Computed values

Calculations on ordered Al0.5Ga1.5O3 [R3] (ε_biax = -1% in the (0001) plane) with GFN1-xTB (tight binding) yield a volume of 10.2 Å³ per atom.
Calculations on MgCd2O3 [Cmc21] with PBEsol yield a volume of 14.6 Å³ per atom.
With PBE, we obtain for La10MnGa3 [P6_3/mmc] a volume of 30.9 Å³ per atom.
Calculations on PbBaZr2O6 [P4/mmm] with PBE yield a volume of 15.0 Å³ per atom.
Calculations on CaMnSO2 [P4/mmm] with LDA yield a volume of 12.7 Å³ per atom.
Calculations on YScInN3 [I4mm] (ε_biax = -2% in the (100) plane) with PBEsol yield a volume of 12.4 Å³ per atom.
With MACE-MPA-0 (machine-learned potential), we obtain for Sr4GeSeTe4 [R3m] a volume of 34.5 Å³ per atom.
Calculations on cubic lithium bismuthide (ε_biax = +2.4% in the (001) plane) with CHGNet 0.3.0 (machine-learned potential) yield a volume of 19.2 Å³ per atom.
Calculations on ordered Hf0.5Zr0.5O2 [Pmmn] with PW91 yield a volume of 11.4 Å³ per atom.
With PBEsol, we obtain for WCrSi4 [Cmmm] (ε_biax = +1.6% in the (001) plane) a volume of 12.9 Å³ per atom.
With PBE, we obtain for ordered Cd0.2Zn0.8O [R3m] a volume of 13.2 Å³ per atom.
Calculations on Pt3PdSi2 [Amm2] (ε_biax = -1% in the (010) plane) with MACE-MPA-0 (machine-learned potential) yield a volume of 14.7 Å³ per atom.
Experimentally, Al2O3 (C2/m) has a volume of 9.37 Å³/atom (diffraction). Calculations on theta-alumina with PBE yield a volume of 9.6 Å³ per atom.
Calculations on Ge2Si2C [R3m] (ε_biax = -1% in the (0001) plane) with MACE-MPA-0 (machine-learned potential) yield a volume of 17.0 Å³ per atom.
As measured, Sc3InN (Pm-3m) has a volume of 17.60 Å³/atom (diffraction). With PBE, we obtain for antiperovskite Sc3InN [Pm-3m] a volume of 17.9 Å³ per atom.
With PBEsol, we obtain for CaPbZr2O6 [P4/mmm] a volume of 14.0 Å³ per atom.
When unstrained Ca3SnO (Pm-3m) is measured, the volume is 22.59 Å³/atom (diffraction). With CHGNet 0.3.0+D3(BJ) (machine-learned potential), we obtain for antiperovskite Ca3SnO [Pm-3m] (+1.5% uniaxial strain along [001]) a volume of 22.2 Å³ per atom.
With LDA, we obtain for Pb3ZrTi2O9 [Pmm2] (ε_biax = +1.5% in the (100) plane) a volume of 13.1 Å³ per atom.
With PBE, we obtain for Mg2Sn3O8 [P6_3mc] a volume of 12.6 Å³ per atom.
Measurements on BaBiO3 (C2/m) find a volume of 16.35 Å³/atom (diffraction). With PBE, we obtain for monoclinic barium bismuthate [C2/m] a volume of 17.1 Å³ per atom.
In experiments on AgInO2 (R-3m), the volume is 14.63 Å³/atom (diffraction). With PBEsol, we obtain for delafossite silver indium oxide a volume of 14.6 Å³ per atom.
With PET-OMat-S (machine-learned potential), we obtain for TiNbAl6 [Cmmm] a volume of 16.0 Å³ per atom.
Experimentally, CuGaS2 (I-42d) has a volume of 18.72 Å³/atom (diffraction). Calculations on CuPt-type copper gallium sulfide with PBE yield a volume of 17.9 Å³ per atom.
With PBEsol, we obtain for Sn3Ge [C2/m] (+1.5% uniaxial strain along [100]) a volume of 24.9 Å³ per atom.
As measured, unstrained HfO2 (P21/c) has a volume of 11.53 Å³/atom (diffraction). With CHGNet 0.3.0 (machine-learned potential), we obtain for rutile HfO2 [P42/mnm] (+1.6% biaxial strain in the (001) plane) a volume of 13.0 Å³ per atom.
With PBE, we obtain for B5N2As3 [Imm2] (at a pressure of 16 GPa) a volume of 9.6 Å³ per atom.
Calculations on ordered Hf0.5Ti0.5S2 [P2/m] with r²SCAN+rVV10 yield a volume of 20.8 Å³ per atom.
Calculations on Bi3AsSeTe5 [Cm] with LDA yield a volume of 29.9 Å³ per atom.
Calculations on PtCd2 [Fm-3m] with rSCAN yield a volume of 21.6 Å³ per atom.
Calculations on SnSi2O6 [C2] (+2% uniaxial strain along [100]) with PET-OMAD-S (machine-learned potential) yield a volume of 14.3 Å³ per atom.
Calculations on ordered W0.5Mo0.5S1.5Se0.5 [Cm] with PBE+D3(BJ) yield a volume of 17.9 Å³ per atom.
With r2SCAN, we obtain for La2TiNiO6 [Fm-3m] a volume of 11.9 Å³ per atom.